Calculated properties

DFT (PBE) gives Sb (antimony) in P4/mmm, No. 123 a mean atomic volume of 30.1 A^3/atom. Experimentally, Sb (R-3m) has a volume of 30.14 Å³/atom (diffraction).
PET-OMat-S (machine-learned potential) gives LaPt2GeSn in Pmm2 (-3% uniaxial strain along [001]) a mean atomic volume of 21.6 A^3/atom.
DFT (PBEsol) gives YInAl2N4 in P2/m, No. 10 a mean Y-site bond distance (CN = 6) of 2.334 Å.
DFT (PBEsol) predicts that Bi3AsSeTe5 in Cm has a ΔEf of -0.19 eV per atom.
DFT (PBEsol) predicts that bromellite (beryllia) (+1.6% uniaxial strain along [0001]) has a strain energy per atom of 2.284 meV per atom and a longitudinal stress in uniaxial tension (+) or compression (−) of 7.016 GPa.
GW (G0W0 from PBE) predicts that GaN (gallium(III) nitride) (on the lattice of AlN) has a calculated bandgap of 3.93 eV. Experimentally, unstrained GaN (P63mc) has a band gap of 3.34 eV.
DFT (PBEsol) gives AgMoO3 in Pm-3m a density of 7.198 g/cm3, a mean distance to the closest neighbouring atom of 2.097 Å, a cell parameter a of 3.873 Å and a mean Mo-site bond distance (CN = 6) of 1.936 Å.
GFN1-xTB (tight binding) gives 3C-silicon carbide in F-43m, No. 216 (+1.5% biaxial strain in the (001) plane) a harmonic mean of the directional hole effective masses of 0.835 m_e, a strain energy per atom of 5.431 meV per atom and a half-trace of the in-plane stress tensor (compression negative) of 5.077 GPa. In experiments on unstrained SiC (3C, F-43m), the hole mass is 0.45 m_e.
DFT (PBEsol) gives TiTaB2 in R-3m, No. 166 (on the lattice of TiTaC2) an electronic DOS in a window of about ±0.2 eV centered on the Fermi energy of 0.309 states/eV per atom and a Fermi velocity averaged over the Fermi surface of 7.455 10⁵ m/s.
DFT (PBE) predicts that Co2Pd in P-3m1, No. 164 (+1.5% biaxial strain in the (0001) plane, other dimensions held) has a net magnetization of 1.27 μB/atom.
PBE+D3(BJ)-ATM+SOC gives Nb in Im-3m an electronic DOS in a window of about ±0.2 eV centered on the Fermi energy of 1.494 states/eV per atom and a Fermi velocity averaged over the Fermi surface of 5.661 10⁵ m/s.
DFT (r2SCAN) gives Pb3SnTi2O9 in Cmmm, No. 65 a ΔEf of -2.24 eV per atom.
LDA+SOC gives monoclinic tantalum ditelluride in C2/m, No. 12 an electronic DOS in a window of about ±0.2 eV centered on the Fermi energy of 0.399 states/eV per atom.
DFT (PBE) predicts that ordered Zr0.5Ti0.5O2 in C2/m, No. 12 (-1.5% biaxial strain in the (001) plane) has a mean atomic volume of 12.9 A^3/atom.
PBE+D3(BJ) predicts that Cd2GeSiN4 in P21 has a calculated minimum direct band gap of 1.769 eV.
PBE+D3(BJ) predicts that ordered MoS1.5Te0.5 in P3m1, No. 156 has a density of 6.132 g/cm3, a mean distance to the closest neighbouring atom of 2.458 Å, a cell parameter a of 3.230 Å, a cell length c of 12.46 Å and a mean Mo-site bond distance (CN = 6) of 2.484 Å.
DFT (r2SCAN) predicts that AlZrCN in P4/mmm, No. 123 (+1.5% biaxial strain in the (001) plane) has an electronic DOS in a window of about ±0.2 eV centered on the Fermi energy of 0.227 states/eV per atom, a strain energy per atom of 7.713 meV per atom and a half-trace of the in-plane stress tensor (compression negative) of 7.125 GPa.
DFT (PBEsol) predicts that Ga3PAsSb in Imm2, No. 44 has a mean atomic volume of 23.6 A^3/atom.
PBE0@PBE predicts that monoclinic hafnia in P2_1/c, No. 14 has a calculated bandgap of 6.57 eV. Experimentally, HfO2 (P21/c) has a band gap of 5.7 eV (monoclinic).
DFT (r2SCAN) gives normal spinel magnesium orthotitanate (on the lattice of Fe2TiO4) a calculated minimum direct band gap of 5.027 eV.
DFT-LDA gives Y2CoGa8 in P4/mmm, No. 123 a cell parameter a of 4.124 Å, a cell length c of 10.86 Å, a density of 7.144 g/cm3, a mean distance to the closest neighbouring atom of 2.687 Å, a shortest bond length from Co to its first coordination sphere of 2.417 Å and a distance from cobalt to the furthest atom in its first coordination sphere of 2.417 Å. Experiment gives it a = 4.249, c = 11.053 Å (tetragonal Ho2CoGa8 type, powder XRD).
SCAN predicts that Sn2GeSi7 in R3m (remark: doubtful: the cell isn't fully relaxed) has a ΔEf of 0.13 eV per atom.
DFT (PBEsol) predicts that Ta5NbC6 in Pmmm, No. 47 (+1.5% biaxial strain in the (001) plane) has a cell parameter a of 3.186 Å, a lattice constant b of 4.509 Å, a cell length c of 9.336 Å, a density of 13.24 g/cm3, a mean distance to the closest neighbouring atom of 2.223 Å and a shortest bond length from Ta to its first coordination sphere of 2.218 Å.
DFT (PBE) predicts that CuCo4Ni3 in P-4m2, No. 115 has a density of 8.953 g/cm3, a mean distance to the closest neighbouring atom of 2.476 Å, a cell parameter a of 3.567 Å, a cell length c of 6.928 Å and a mean Cu-site bond distance (CN = 12) of 2.511 Å.